Simulation summary

Compound	Symmetry	System	lab value	Theory	Remark	Result
ZnSe	Cm	-	ZnSe (zincblende, F-43m): band gap 2.67 eV	DFT-HSE06	-	calculated largest eigenvalue gap in the neighborhood of the Fermi level 2.448 eV; calculated energy gap between occupied and unoccupied states 2.448 eV
Zr₇C₃N₄	C2/m	-	-	DFT-r2SCAN	-	lattice parameter a 5.688 Å; cell length b 3.285 Å; cell length c 18.84 Å
(112̄0)-oriented SrMgAu₂Zn₂ surface	P3̄m1	slab thickness = 6.7 Å	-	DFT-PBEsol	-	work function 3.67 eV
Y₂C₃N₆	C2/m	Ga_{C} defect (site 1 of 2), on 1 of 9 sublattice sites	-	DFT-r2SCAN	-	net spin magnetic moment per cell 1 μ_B; maximum site-projected spin moment 0.289 μ_B
Hf₅Ti₂C₇	P1̄	Cᵢ⁰ defect, 42-site supercell, all Δμ = 0 relative to the elemental phases	-	DFT-r2SCAN	-	E_form 2.67 eV
(100)-oriented Y₅NiSe₄ surface	I4/m	slab thickness = 8.9 Å	-	DFT-HSE06	doubtful: the average over energy may be far from the value at the Fermi level itself, and can even change the other way	DOS within ~0.2 eV of EF 0.565 states/eV per atom
HfTiSnS₆	Cm	free-standing 2D crystal, 1 layer thick	-	PET-OMat-S+D3(BJ) (machine-learned potential)	-	energy of cleavage 0.38 J m⁻²
Sc₂Zn₂Sn	P4/mbm	V_{Sn}⁰ defect, supercell of 30 atoms	-	DFT-r2SCAN	-	average outward displacement of the defect's nearest neighbors -0.156 Å; maximum host-atom displacement Δr_max 0.159 Å
BeP2	C2/c	Al substituting for Be (site 1 of 2), 1 in 8	-	DFT-HSE06	-	calculated largest eigenvalue gap in the neighborhood of the Fermi level 1.492 eV; calculated energy gap between occupied and unoccupied states 0.000 eV
PdPt₂AgO₆	Cmmm	-	-	MACE-MPA-0 (machine-learned potential)	-	formation energy per atom -0.60 eV atom⁻¹
Ca2InBi5	I4/mmm	neutral Ca-on-Bi antisite (next to 6 Bi, 4 Ca and 2 In), 32-atom cell, from the pure elements	-	DFT (LDA)	doubtful: it includes the strain energy of another functional's geometry	E_form -0.84 eV
(110)-oriented Pt₂Au surface	I4/mmm	slab thickness = 5.9 Å	-	r²SCAN+SOC	-	work function 5.55 eV
Sn8Ge2S9Se	P1	neutral Sn-on-S antisite (site 5 of 9), 40-atom cell, from the pure elements	-	DFT-r2SCAN	doubtful: it includes the strain energy of another functional's geometry	E_form 2.10 eV
YOCl	R-3m	Te substituting for Cl, 1 in 8	-	r²SCAN+D3(BJ)	-	net spin magnetic moment per cell 1 μ_B
(100)-oriented V₈Ir surface	I4/mmm	slab thickness = 13.3 Å	-	DFT-r2SCAN	-	work function 3.95 eV
TiCoGe2	P4/nmm	(100) surface, 9.2 Å film	-	optPBE-vdW	doubtful: it includes the strain energy of another functional's geometry	surface energy per unit area 1.69 J m⁻²
Ga₈P₃As₃Sb₂	Amm2	V_{As}⁰ defect (site 1 of 2), 32-site supercell, all Δμ = 0 relative to the elemental phases	-	r²SCAN+SOC	doubtful: it includes the strain energy of another functional's geometry	E_form 3.07 eV
Ag₂ZnSiS₄	Pc	-	optical gap 3.28 eV (at an unstated temperature, by diffuse reflectance spectroscopy)	PBEsol+D3(BJ)	-	calculated largest eigenvalue gap in the neighborhood of the Fermi level 1.577 eV; calculated energy gap between occupied and unoccupied states 1.577 eV
SrRh₂Ga₂	I4/mmm	-	-	DFT-PBEsol	-	softest optical mode frequency at q = 0 (negative if unstable) 108.2 1/cm
Ca4Ir4Ru3Au	P2/m	-	-	DFT-PBEsol	-	aggregate shear-wave velocity VS 2.139 km/s; elastic-constant Debye temperature TD 275.1 K
BaNbP₂O₈	P3̄m1	Si_{P} defect, 16.7% Si substitution	-	DFT-HSE06	-	DOS within ~0.4 eV of EF 0.215 states/eV per atom
Al₂InGaTeSeS₂	Pm	-	-	DFT-r2SCAN	-	elastic-constant Debye temperature TD 210.0 K
Y8CuSe7	I4/mmm	P substituting for Se (site 2 of 2), 1 in 14	-	HISS	-	DOS within ~0.4 eV of EF 0.352 states/eV per atom
(100)-oriented Pd₇BiTe₂ surface	I4/mmm	slab thickness = 8.7 Å	-	DFT-HSE06	-	DOS within ~0.2 eV of EF 0.360 states/eV per atom